Simulation summary

Within HSE, Sr2MnZnO2S2 (Cm, No. 8) is found to have a largest spin moment on one atom of 4.051 μB. Ga2AlPSb2 (P3m1) (+2% biaxial strain in the (10-10) plane, other dimensions held) was studied in HISS (remark: doubtful), where its calculated smallest direct gap equals 0.236 eV. CdMg2STe2 (C222) was studied in GGA-PBEsol, where its lowest optical phonon at the zone centre (negative if imaginary) equals 14.40 cm⁻¹. BaLaCuO4 (I4mm, No. 107) (+2% biaxial strain in the (001) plane) was studied in AM05, where its density of states within about 0.2 eV of the Fermi level equals 0.243 states/eV per atom. Within r²SCAN+rVV10, CdI2-type GeTe2 is found to have a density of states within about 0.2 eV of the Fermi level of 0.514 states/eV per atom and a mean Fermi velocity of 10.94 10⁵ m/s. Experiment gives Sr2TiO4 (I4/mmm) a band gap of 3.5 eV (powder, UV-Vis against BaSO4). Ruddlesden-Popper Sr2TiO4 was studied in HISS, where its calculated band gap equals 4.3 eV. Within HSE, Ag2P2O7 (C2/m, No. 12) (+2.25% shear strain between [001] and [010]) is found to have a calculated band gap of 0.5 eV. ordered PbSe0.25Te0.75 (P4/mmm, No. 123) was studied in HSE, where its calculated smallest direct gap equals 0.754 eV. Within optB88-vdW, ordered Sn0.5Ge0.5S0.5Se0.5 (Pmmn, No. 59) is found to have a formation energy of -0.4 eV/atom. Within PET-OMat-S (machine-learned potential), HfTiSi (Ima2, No. 46) is found to have a volume of 17 Å³/atom. PtNi3 (R-3m, No. 166) (+4.5% shear strain between [1-100] and [0001]) was studied in r²SCAN, where its lowest optical phonon at the zone centre (negative if imaginary) equals 73.92 cm⁻¹. CaLa2VO6 (R-3, No. 148) was studied in HSE, where its density equals 5.831 g/cm³, its mean distance to the nearest neighbour equals 2.054 Å, its lattice constant a equals 5.828 Å, its lattice constant c equals 13.50 Å and its mean distance from the Ca site to its 6 nearest neighbours equals 2.272 Å. Within r²SCAN+D3(BJ)-ATM, Na2Li2CaP2 (R-3m, No. 166) (on the lattice of Na2Li2SrP2) is found to have a lowest optical phonon at the zone centre (negative if imaginary) of 124.7 cm⁻¹, a mean electronic relative permittivity of 6.597 and a long-wavelength refractive index (mean over directions) of 2.568. Within r²SCAN+D3(BJ)-ATM, HfZr2 (P6/mmm) is found to have a density of states within about 0.2 eV of the Fermi level of 0.703 states/eV per atom and a mean Fermi velocity of 3.833 10⁵ m/s. Mg2AuGa3 (Pmm2) was studied in r²SCAN, where its formation energy equals -0.2 eV/atom. Within r²SCAN, CsRbGeBr4 (I4mm, No. 107) (+2% biaxial strain in the (110) plane, other dimensions held) (remark: without LO-TO splitting) is found to have a highest zone-center phonon frequency of 129 cm-1.